Simulation summary

Formula	Space group	Theory	Remark	Formation energy per atom [eV atom⁻¹]	measured
Ta₂V₃Mo	No. 166	PBEsol	-	-0.15	-
CsRbPdH₂	No. 63	HSE06	-	-0.31	-
Rb₆TeSe₅	No. 157	HSE06	-	-1.02	-
ordered BaRuAs₀.₅P₀.₅	No. 74	rVV10	doubtful: it includes the strain energy of another functional's geometry	-0.67	-
NiB	No. 63	r2SCAN+rVV10	doubtful: it includes the strain energy of another functional's geometry	-0.26	formation enthalpy = -0.2384 eV/atom (quoted from thermochemical reference data)
LaSe₂	No. 71	HSE06	-	-1.94	-
AlNiTe₂Br₂	No. 2	SevenNet-l3i5 (machine-learned potential)	doubtful: it includes the strain energy of another functional's geometry	-0.49	-
LaO₂	No. 38	r2SCAN+D4	doubtful: it includes the strain energy of another functional's geometry	-3.20	-
Zn2WMoN4	P-6m2	rev-vdW-DF2	doubtful: it includes the strain energy of another functional's geometry	-0.47	-
TaAsO₅	No. 85	TPSS	doubtful: it includes the strain energy of another functional's geometry	-1.96	-
Ti₂RuB₂	No. 127	LDA	doubtful: it includes the strain energy of another functional's geometry	-0.92	-
SnInSbTe₄	No. 160	mBEEF	doubtful: it includes the strain energy of another functional's geometry	-0.20	-